Calculations on Sn2Si2CGe3 [Amm2] (-4.5% uniaxial strain along [001], other dimensions held) with LDA yield a calculated electronic band gap of 0.00 eV.
Calculations on orthorhombic Zn₂Cd₂SSe₂Te [Amm2, no. 38] with HSE12s yield a calculated electronic band gap of 1.49 eV.
Calculations on monoclinic lanthanum palladium platinum silicide (La₄PdPtSi₆) [C2, no. 5] with r2SCAN yield a calculated electronic band gap of 0.00 eV.
Calculations on tetragonal niobium chromium nitride (NbCrN) [P4/nmm, no. 129] (+2% strain along the [001] axis, no transverse cell relaxation) with LDA yield a calculated electronic band gap of 0.00 eV.
With r2SCAN, we obtain for rhombohedral cesium silver rhodium chloride (CsAg₂RhCl₆) [R3̄, no. 148] a calculated electronic band gap of 1.87 eV.
Calculations on W5Cu [P4/mmm] with r2SCAN yield a calculated electronic band gap of 0.00 eV.
Calculations on monoclinic CaPb₂Br₂Cl₄ [Cm, no. 8] with TASK yield a calculated electronic band gap of 5.10 eV.
Calculations on D022 VAl₃ (applied [100]–[001] shear of +4.5%) with HSE06 yield a calculated electronic band gap of 0.00 eV.
With LDA, we obtain for InS [Pnnm] (-1% biaxial strain in the (100) plane) a calculated electronic band gap of 1.39 eV. As measured, unstrained InS (β, orthorhombic, Pnnm) has a band gap of 2.07 eV (indirect).
With HSE06, we obtain for In4BP4Bi [Imm2] a calculated electronic band gap of 0.00 eV.
With mTASK, we obtain for α-SnSe (uniaxially strained by -1.6% along [100]) a calculated electronic band gap of 1.45 eV. In experiments on unstrained SnSe (B29, Pnma), the band gap is 0.88 eV.
Calculations on ZnSnSb2 [I-42d] (-3% uniaxial strain along [110], other dimensions held) with HISS yield a calculated electronic band gap of 0.79 eV. Experimentally, unstrained ZnSnSb2 (I-42d) has a band gap of 0.4 eV.
With PBEsol, we obtain for orthorhombic intermetallic In₅Sn [Cmmm, no. 65] a calculated electronic band gap of 0.00 eV.
With HSE06, we obtain for cubic calcium tin fluoride (CaSnF₆) [Fm3̄m, no. 225] a calculated electronic band gap of 8.09 eV.
With HSE06, we obtain for tetragonal gold aluminum tin sulfide (AuAlSnS₄) [I4̄, no. 82] a calculated electronic band gap of 2.13 eV.
With HSE12s, we obtain for monoclinic Tl₂Ga₂S₃Se [Cm, no. 8] a calculated electronic band gap of 2.11 eV.
Calculations on tetragonal ordered AlP₀.₅Sb₀.₅ [I4̄2d, no. 122] with PBEsol yield a calculated electronic band gap of 1.11 eV.
Calculations on rhombohedral CdScSbTe [R3m, no. 160] with SCAN yield a calculated electronic band gap of 1.69 eV.
Calculations on monoclinic In₃SbS₃ [Cm, no. 8] with LDA yield a calculated electronic band gap of 0.00 eV.
With r2SCAN, we obtain for Fe2P-type Pd₂Ge (applied [0001]–[112̄0] shear of +5.4%) a calculated electronic band gap of 0.00 eV.
Calculations on Ba2MgH6 [P-3m1] (on the lattice of Sr2MgH6) with DSH yield a calculated electronic band gap of 4.42 eV.
Calculations on rhombohedral calcium manganese fluoride (CaMnF₆) [R3̄, no. 148] ((0001)-plane biaxial strain: +1.5%, cell clamped out of plane) with HISS yield a calculated electronic band gap of 6.79 eV.
Calculations on CaMgTl2Cl6 [R-3] with DSH yield a calculated electronic band gap of 6.65 eV.
With B3PW91, we obtain for tetragonal SrSiN₂ [I4̄2d, no. 122] a calculated electronic band gap of 4.99 eV. As measured, SrSiN2 (P21/c) has a band gap of 4.2 eV (powder, diffuse reflectance).
Calculations on trigonal intermetallic Ru₃Cu₂Ag [P3m1, no. 156] (in the Ru₃Ir₂Ag lattice) with WC yield a calculated electronic band gap of 0.00 eV.
With r2SCANh, we obtain for tetragonal PbSn₄SeTe₄ [I4mm, no. 107] (+3% equibiaxial strain in (100)) a calculated electronic band gap of 0.36 eV.
With HSE06, we obtain for Ge2STe [Cm] (+1% biaxial strain in the (100) plane) a calculated electronic band gap of 1.02 eV.
With DSH+SOC, we obtain for CsRb5Au2Br4 [C2/m] (-0.5% biaxial strain in the (001) plane) a calculated electronic band gap of 4.76 eV.
With PBEsol, we obtain for monoclinic strontium zinc arsenide (SrZnAs) [C2/m, no. 12] a calculated electronic band gap of 0.33 eV.
Calculations on rhombohedral intermetallic NiAg [R3̄m, no. 166] with LDA yield a calculated electronic band gap of 0.00 eV.
With r2SCAN, we obtain for rhombohedral calcium zinc oxide (CaZnO₂) [R3̄m, no. 166] a calculated electronic band gap of 2.71 eV.
Calculations on tetragonal Lu₂SiSe [P4/mmm, no. 123] with HSE06 yield a calculated electronic band gap of 0.00 eV.